First-principles data

| Crystal | Symmetry | Case | Functional | Result | measured |
|---|---|---|---|---|---|
| Rb₃Bi₃Te₂SSe₃ | Cm | - | r2SCAN+rVV10 | formation energy -0.85 eV per atom | - |
| rhombohedral barium titanium oxide | - | - | HSE06 | volume 12.9 Å³ per atom | volume = 12.83 Å³/atom (diffraction) |
| Cd2SnGeP4 | I-4 | +2.4% biaxial strain in the (100) plane | HSE06 | lowest optical phonon at the zone centre (negative if imaginary) 65.22 cm⁻¹ | - |
| Rb₂Li₂SnO₄ | C2/m | - | optB88-vdW | calculated smallest direct gap 2.414 eV | - |
| KLiMgS₂ | I4̄m2 | - | LAK | mean electron effective mass 0.33 electron masses | - |
| CuAg₂Ni₃O₆ | C2/m | - | r2SCAN | net magnetic moment 0.25 μB per atom | - |
| Al₂AsSb | I4̄2d | - | r2SCAN | lowest optical phonon at the zone centre (negative if imaginary) 84.52 cm⁻¹; mean lattice thermal conductivity at 300 K 42.43 W/(m K); lattice thermal conductivity across the c axis at 300 K 43.02 W/(m K); lattice thermal conductivity along the c axis at 300 K 41.25 W/(m K); mean lattice thermal conductivity at 300 K with a single isotope of each element 43.45 W/(m K) | - |
| Ga5P4As | Imm2 | - | GFN1-xTB (tight binding) | volume 22.8 Å³ per atom | - |